According to r2SCAN meta-GGA, Ru4RhAl5 (P4/m) has an a-axis lattice constant of 6.673 angstrom, a c of 2.973 angstrom, a mass density of 8.053 g/cm^3 and a mean nearest-neighbour (NN) spacing of 2.577 angstrom.
According to DFT (PBEsol), Ba4Bi3SbO10 (#1) has a static dielectric constant κ of 30.1.
According to r2SCAN meta-GGA, intermetallic ZrHfPt (#129) (remark: without LO-TO splitting) has a top zone-centre optical mode of 222 1/cm.
At the r2SCAN meta-GGA level, zincblende magnesium telluride (-1% axial strain in the [110] direction) (remark: without LO-TO splitting) shows a top zone-centre optical mode of 241 1/cm. In experiments on unstrained MgTe (phase not stated), the zone-centre TO phonon is 235 cm⁻¹ (300 K, Raman spectroscopy).
At the HSE06+D3 level, GaPSe4 (#112) (at a pressure of 0.5 GPa) shows a mean atomic volume of 27.7 Å³ per atom.
According to DFT (PBEsol), SnHf2SiO8 (#12) has a static dielectric constant κ of 22.3.
According to r2SCAN meta-GGA, HfZrV2Ge2 (I4mm) has an a-axis lattice constant of 3.720 angstrom, a c of 14.44 angstrom, a mass density of 8.589 g/cm^3 and a mean nearest-neighbour (NN) spacing of 2.650 angstrom.
At the r2SCAN+D3(BJ) level, BiSbTe3 (P2/m) (at 0.5 GPa) shows a mean atomic volume of 33.4 Å³ per atom.
At the r2SCAN meta-GGA level, CsKNaSb (P-3m1) (-3% uniaxial strain along [11-20]) (remark: without LO-TO splitting) shows a top zone-centre optical mode of 160 1/cm.
According to PET-OMAD-S+D3(BJ) (machine-learned potential), Cu2CdSnSe3Te (Cm) (-1% biaxial strain in the (010) plane) has a wavenumber of the lowest-lying optical phonon at the Brillouin zone centre (negative if imaginary) of 36.67 1/cm.
According to MACE-MPA-0 (machine-learned potential), cubic perovskite strontium metasilicate (at a pressure of 10 GPa) has a mean atomic volume of 9.6 Å³ per atom. When SrSiO3 (C2/c) at ambient pressure is measured, the volume is 14.87 Å³/atom (293 K, diffraction).
According to DFT (PBEsol), BaLaScHfO6 (#146) has a second-order elastic constant C33 of 166.8 GPa, a second-order elastic constant C44 of 43.49 GPa, an ω_max(Γ) of the simulation cell of 625.6 1/cm, a Poisson's ratio (Voigt–Reuss–Hill average) of 0.332, an isotropic aggregate VP of 5.307 km/s and a polycrystalline transverse sound velocity of 2.662 km/s.
According to r2SCAN meta-GGA, CsMgZn3As3 (Pmm2) (on the lattice of CsCdZn3As3) (remark: without LO-TO splitting) has a top zone-centre optical mode of 308 1/cm.
According to r2SCAN meta-GGA, Co2Ni2AsP (#74) has an average distance from As to its 5 nearest neighbors of 2.282 angstrom.
According to PET-OMAD-S (machine-learned potential), TaMoRu3Ir3 (P-6m2) has a GH of 159.7 GPa, a VRH-averaged elastic modulus E of 409.2 GPa, a second-order elastic constant C11 of 526.3 GPa, a second-order elastic constant C12 of 211.0 GPa, a second-order elastic constant C13 of 182.3 GPa and a second-order elastic constant C33 of 600.8 GPa.
According to rev-vdW-DF2, intermetallic Y3Mg2Al (#123) has a mean atomic volume of 26.0 Å³ per atom.